Calculated properties

With PBEsol, we obtain for a (001) film of NiP2 (about 14 Å thick, with As for the outermost P) a vacuum work function of 4.92 eV. With PBE, we obtain for AuZn(11$\bar{2}$0) surface [P6$_{3}$/mmc] (film thickness 8.1 Å) a vacuum work function of 4.29 eV. With PBE+D3(BJ), we obtain for a 2D slab of Sc$_{4}$COCl$_{4}$ [P2/m] (N = 2 layers) a vacuum work function of 4.35 eV. Calculations on a film with its surfaces parallel to the (010) planes of PdIn$_{2}$ (~7 Å thick ({100} of the parent tetragonal lattice), outermost In replaced by Ga) with WC yield a vacuum work function of 4.38 eV. Calculations on CoNiCu(010) surface [Imm2] (film thickness 7.2 Å) with r2SCAN yield a vacuum work function of 4.49 eV. Calculations on CuCrS$_{2}$(11$\bar{2}$0) surface [R3m] (film thickness 5.2 Å) with PBEsol yield a vacuum work function of 4.98 eV. With LDA, we obtain for RhCo$_{2}$(001) surface [Immm] (film thickness 15.4 Å) a vacuum work function of 4.83 eV. With rev-vdW-DF2, we obtain for a 2D slab of rhombohedral graphite (C) [R$\bar{3}$m] (1L) a vacuum work function of 4.39 eV. Experiment gives C (graphene, P63/mmc) a work function of 4.6 eV (monolayer). With LDA, we obtain for the (010) surface of GeC5Si2 [Cm] (7.5 Å film) a vacuum work function of 5.22 eV. With PBE, we obtain for orthorhombic NiGe(100) surface [Pnma] (film thickness 10.8 Å) a vacuum work function of 4.62 eV. Calculations on a (110) film of AuInSn2 (about 7 Å thick (on the ordered crystal's own axes), with Cu for the outermost In) with WC yield a vacuum work function of 4.30 eV. With PBEsol, we obtain for AgInSn(010) surface [Amm2] (film thickness 6.9 Å) a vacuum work function of 4.16 eV. Calculations on FeB-type HfSi(100) surface [Pnma] (film thickness 6.8 Å) with PBE yield a vacuum work function of 2.83 eV. With PBEsol, we obtain for ScZrCu$_{2}$(110) surface [P4/mmm] (film thickness 9.0 Å) a vacuum work function of 3.68 eV. Calculations on orthorhombic PtSi(001) surface [Pnma] (film thickness 9.0 Å) with PBE yield a vacuum work function of 4.80 eV. Measurements on PtSi (Pnma) find a work function of 4.97 eV. Calculations on NbW$_{2}$Mo(010) surface [Cmm2] (film thickness 6.7 Å) with r2SCAN yield a vacuum work function of 4.74 eV. Calculations on Pt$_{4}$InSb(010) surface [C2/m] (film thickness 4.0 Å) with RPBE yield a vacuum work function of 4.61 eV. With r2SCAN, we obtain for lithium substituting for iron (Li$_{Fe}$) in a sheet of FeS (with 12.5% lithium) a vacuum work function of 4.81 eV. With r2SCAN, we obtain for a 2D slab of ZrTiTe$_{2}$P a vacuum work function of 5.09 eV. With PBEsol, we obtain for the (10-10) surface of Mo3CP2 [R32] (9.4 Å film) a vacuum work function of 4.44 eV. With PBE, we obtain for YHfCoNi(010) surface [Pmc2$_{1}$] (film thickness 15.4 Å) a vacuum work function of 3.03 eV. With WC, we obtain for TaNb$_{2}$P$_{3}$(010) surface [Cc] (film thickness 21.1 Å) a vacuum work function of 3.88 eV. With PBEsol, we obtain for NiSi$_{2}$(110) surface [Fm$\bar{3}$m] (film thickness 5.8 Å) a vacuum work function of 5.04 eV. Measurements on NiSi2 (Fm-3m) find a work function of 5.03 eV. Calculations on Ge$_{2}$Sb$_{2}$Te$_{5}$(010) surface [Cm] (film thickness 9.0 Å) with PBEsol yield a vacuum work function of 4.64 eV. Measurements on Ge2Sb2Te5 (metastable rock salt, Fm-3m) find a work function of 5.1 eV (film, (111) face, laser photoemission). With PW91, we obtain for Au$_{3}$CuSn$_{4}$(100) surface [C2/m] (film thickness 5.5 Å) a vacuum work function of 4.18 eV. With PBE, we obtain for ordered NiGe$_{0.5}$Si$_{0.5}$(010) surface [Pmc2$_{1}$] (film thickness 11.3 Å) a vacuum work function of 4.13 eV. Calculations on a film with its surfaces parallel to the (001) planes of Rh (approximately 12 Å thick, with Pt on the outermost Rh sites) with PBE+SOC yield a vacuum work function of 5.47 eV. Calculations on Be$_{2}$Co$_{4}$GaGe(11$\bar{2}$0) surface [R$\bar{3}$m] (film thickness 7.7 Å) with PBE yield a vacuum work function of 4.63 eV. With rev-vdW-DF2, we obtain for a 2D slab of TiSnS$_{2}$Se$_{2}$ [Cm] (1L) (remark: doubtful) a vacuum work function of 5.87 eV. Calculations on Ni$_{2}$AlAs(010) surface [Pmc2$_{1}$] (film thickness 11.1 Å) with PBEsol yield a vacuum work function of 4.72 eV. Calculations on alpha-Mg$_{3}$Bi$_{2}$(11$\bar{2}$0) surface (film thickness 7.1 Å) with SCAN (remark: doubtful) yield a vacuum work function of 4.37 eV. Calculations on a film with its surfaces parallel to the (0001) planes of Bi (approximately 8 Å thick, with In on the outermost Bi sites) with PBE+D3(BJ)+SOC yield a vacuum work function of 3.84 eV.